Computed values

| formula | space group | case | lab value | functional | volume [Å³ per atom] |
|---|---|---|---|---|---|
| CdAuSc | P4/mmm | - | - | PET-OMAD-S (machine-learned potential) | 19 |
| UAu2 | Cmmm | +1% biaxial strain in the (001) plane | unstrained UAu2 (P-3m1): volume 20.30 Å³/atom (diffraction) | DFT (PBEsol) | 20 |
| Zr4Rh4SbAs3 | P-43m | - | - | r2SCAN meta-GGA | 19 |
| GaBPAs | R3m | biaxially strained by +2.4% in the (0001) plane | - | PET-MAD-S 1.6 (machine-learned potential) | 18 |